Simulation summary

Within r²SCAN+rVV10, Zn₄HfS₆ in P2/m, no. 10 is found to have a mass per unit volume of 4.58 g/cm^3, an energy relative to competing phases of 84 meV atom⁻¹ and an atomisation energy per atom of 4.01 eV per atom.
CsK₂B₆O₁₀Br in Cm, no. 8 was studied in PBE0, where its mean atomic volume equals 13.7 Å3/atom.
Y₁₆Pt₇Ge₈ in Pm, no. 6 was studied in r2SCAN, where its formation energy from the elements equals -1.14 eV per atom.
Ba₁₂Lu₂₃AgO₄₈ in Pm, no. 6 was studied in HSE06, where its calculated E_g^SOC equals 1.55 eV.
Within r2SCAN, NiP in Cmc2₁, no. 36 is found to have a rigidity modulus of 83 GPa and an E of 215 GPa.
Within r2SCAN, BeTeO₄ in I4̄, no. 82 (no spin) is found to have a formation energy from the elements of -1.48 eV per atom.
Within r2SCAN, Sc₄Zr₄C₇ in I4/mmm, no. 139 is found to have a mean atomic volume of 13.8 Å3/atom.
Within HSE06, layered LiCoO₂ is found to have a formation energy from the elements of -1.71 eV per atom. Experiment gives it a formation enthalpy of -679.6 kJ/mol (powder, 300 K).